DFT results

TiMoAlC (P-3m1) was studied in revPBE, where its V/N equals 13.8 A^3/atom.
Within bond-order (force field), orthorhombic cadmium zinc telluride Cd2ZnTe3 (Imm2, No. 44) (+1.5% uniaxial strain along [001]) is found to have a V/N of 31.8 A^3/atom.
monoclinic Ni2PdIrSi2Ge2 (Pm, No. 6) (+1.5% biaxial strain in the (001) plane) was studied in PET-OMat-S (machine-learned potential), where its V/N equals 14.5 A^3/atom.
trigonal TiSiC2 (P3m1, No. 156) (-1.5% biaxial strain in the (11-20) plane) was studied in MACE-MPA-0+D3(BJ) (machine-learned potential), where its V/N equals 11.3 A^3/atom.
Within DFT (PBE), cubic cesium lead iodide is found to have a V/N of 52.8 A^3/atom. In the lab, CsPbI3 (Pnma) shows a volume of 44.51 Å³/atom (295 K, diffraction).
Within r2SCAN meta-GGA, Sr2PbTi3O9 (P4/mmm) (-0.5% biaxial strain in the (001) plane) is found to have a V/N of 12.0 A^3/atom.
rhombohedral lithium manganese iron oxide LiMn3Fe2O8 (R3m, No. 160) (at 6 GPa) was studied in DFT (PBEsol), where its V/N equals 9.2 A^3/atom.
Li8Te3O (Pm-3m) was studied in RPBE, where its V/N equals 19.6 A^3/atom.
orthorhombic ordered Cs0.5Rb0.5SrCl3 (Amm2, No. 38) (-1% biaxial strain in the (001) plane) was studied in r2SCAN meta-GGA, where its V/N equals 33.1 A^3/atom.
Within BLYP, cubic cadmium sulfide (F-43m, No. 216) is found to have a V/N of 27.7 A^3/atom. In the lab, CdS (F-43m) shows a volume of 24.81 Å³/atom (diffraction).
monoclinic molybdenum platinum nickel silicide Mo2Pt4NiSi5 (Pm, No. 6) (+2% uniaxial strain along [001]) was studied in DFT (PBEsol), where its V/N equals 14.5 A^3/atom.
monoclinic ordered YTa0.5Nb0.5O4 (C2, No. 5) (-1.5% uniaxial strain along [010]) was studied in MACE-MPA-0 (machine-learned potential), where its V/N equals 12.6 A^3/atom.
Within MACE-MPA-0 (machine-learned potential), rhombohedral ordered MgIn0.5Ga1.5O4 (R-3m, No. 166) (-0.8% biaxial strain in the (0001) plane) is found to have a V/N of 11.2 A^3/atom.
Within PET-OMAD-S (machine-learned potential), rhombohedral scandium cadmium indium oxide ScCdInO4 (R3m, No. 160) (-1% biaxial strain in the (11-20) plane) is found to have a V/N of 13.6 A^3/atom.
Within PET-OMAD-S (machine-learned potential), trigonal discandium carbide (Sc2C) (P-3m1, No. 164) is found to have a V/N of 17.5 A^3/atom.
Within DFT (PBE), bcc iron (Im-3m, No. 229) (+3% biaxial strain in the (001) plane) is found to have a V/N of 11.8 A^3/atom. Experiment gives unstrained Fe (Im-3m) a volume of 11.84 Å³/atom (diffraction).
Within DFT (PBEsol), tetragonal titanium zinc nitride Ti2ZnN2 (P4mm, No. 99) (at 10 GPa) is found to have a V/N of 13.3 A^3/atom.
monoclinic ordered Hf0.25Ti0.75Si0.5Ge0.5 (Pm, No. 6) (-2% uniaxial strain along [100]) was studied in DFT (PBEsol), where its V/N equals 15.6 A^3/atom.
Within DFT (PBE), hexagonal intermetallic Mg4MnRh (P6222, No. 180) is found to have a V/N of 19.2 A^3/atom.
rhombohedral ordered Sn0.4Ge0.2Si0.4 (R3m, No. 160) was studied in DFT (PBEsol), where its V/N equals 26.1 A^3/atom.
Within DFT (PBE), hexagonal dicobalt germanide (at 4 GPa) is found to have a V/N of 11.3 A^3/atom.
orthorhombic tantalum niobium silicide Ta2NbSi6 (C222, No. 21) was studied in PET-OMat-S (machine-learned potential), where its V/N equals 14.7 A^3/atom.
HfTe2 (P-3m1) was studied in PBE+D3(BJ) (remark: doubtful), where its V/N equals 28.6 A^3/atom.
calcite-type GaBO3 (R-3c) (+3% biaxial strain in the (10-10) plane) was studied in r2SCAN meta-GGA, where its V/N equals 8.9 A^3/atom. Experiment gives unstrained GaBO3 (R-3c) a volume of 8.53 Å³/atom (100 K, diffraction).